Calculated properties

Crystal, Space group, Case, Method, Remark, Result, expt.
BaSr3Pd, I4mm, -, PET-OMat-S (machine-learned potential), -, average volume per atom 48 Å3/atom, -
tetragonal Zr2Si, "I4/mcm, No. 140", -, PBEsol, -, average volume per atom 19 Å3/atom, volume = 19.39 Å³/atom (diffraction)
tetragonal CaAg2Zn2, "I4/mmm, No. 139", -, PBEsol, without LO-TO splitting, top zone-centre optical mode 218 cm⁻¹, -
L10 PtPd, -, on the lattice of MnPd, PBEsol+SOC, -, electronic density of states near the Fermi level (within about 0.4 eV) 1.112 states/eV per atom, -
trigonal Au2AgGa2, "P-3m1, No. 164", -, HISS, doubtful: it relaxed to a cell whose proportions differ from the given one's by over 8%, frequency of the lowest Γ-point optical mode (negative values denote imaginary frequencies) 64.48 cm⁻¹, -
orthorhombic TiAl, "Pnma, No. 62", -, PBEsol, -, average volume per atom 16 Å3/atom, -
L12 NiPt3, Pm-3m, -, LDA, without LO-TO splitting, top zone-centre optical mode 218 cm⁻¹, -
Fe6SnGe, P4/mmm, on the lattice of Fe6AlGe, PBEsol+DMFT, -, theoretical E_gap 0.0 eV, -
rhombohedral In2Ga3P3As2, "R3m, No. 160", -, r2SCAN, -, cell parameter a 4.039 Å; cell parameter along the c axis 49.75 Å; theoretical density 4.831 g/cm^3; mean nearest-neighbour distance 2.429 Å; shortest As–neighbor distance in the first coordination shell 2.436 Å; maximum distance from As to its first-shell neighbors 2.637 Å, -
monoclinic Ba2YAg5S6, "C2/m, No. 12", +0.5% biaxial strain in the (010) plane, PBEsol, -, frequency of the lowest Γ-point optical mode (negative values denote imaginary frequencies) 36.18 cm⁻¹; average ε∞ 7.719; polarization-averaged long-wavelength refractive index 2.778, -
tetragonal HfRu2B2, "I4/mmm, No. 139", -, PET-MAD-S 1.6 (machine-learned potential), without LO-TO splitting, top zone-centre optical mode 510 cm⁻¹, -
SiGeO4, I41md, -, HSE06, -, theoretical E_gap 5.3 eV, -
orthorhombic NaH2SI, "Pmma, No. 51", -, HSE06, doubtful, harmonic mean of the directional hole effective masses 1.173 m_e, -
cubic BaSrFe2C6, "Fm-3m, No. 225", -, HSE06, doubtful, elastic constant C11 54.15 GPa; elastic constant C12 177.2 GPa; elastic constant C44 29.58 GPa, -
tetragonal LaSn2Sb, "P4/mmm, No. 123", -, MS-B86bl, doubtful, ⟨vF⟩ 6.928 10⁵ m/s, -
trigonal TaPt2SSe5, "P3m1, No. 156", at 3 GPa, HSE06+D3(BJ), -, average volume per atom 19 Å3/atom, -
monoclinic AsSeI, "P2_1/m, No. 11", -, r2SCAN, doubtful, harmonic mean of the directional hole effective masses 0.754 m_e, -
cubic Ca6HfSe2S6, "Fm-3m, No. 225", -, HSE06, -, theoretical Eg (direct) 3.252 eV, -
zinc blende MgSe, "F-43m, No. 216", +2.4% biaxial strain in the (111) plane, DD-r2SCANH, -, theoretical Eg (direct) 4.253 eV, "unstrained MgSe (zincblende, F-43m): band gap = 4.0 eV"
Ti4N2PSe, P-6m2, -, TPSS, doubtful: it includes the strain energy of another functional's geometry, formation enthalpy -1.5 eV atom⁻¹, -
Sn3Si7, I-4m2, -1% biaxial strain in the (001) plane, GFN1-xTB (tight binding), -, elastic strain energy 1.697 meV atom⁻¹; half-trace of the in-plane stress tensor (compression negative) -0.919 GPa, -
cubic TiPtSi, "F-43m, No. 216", at 12 GPa, r2SCAN, -, average volume per atom 16 Å3/atom, -
tetragonal ordered Mo0.5W0.5Se3, "P4/n, No. 85", -, r2SCAN, -, CBM effective mass 0.92 m_e, -
rhombohedral Bi2Sb2S3Te3, "R-3m, No. 166", -, rVV10, -, bulk modulus B 38 GPa, -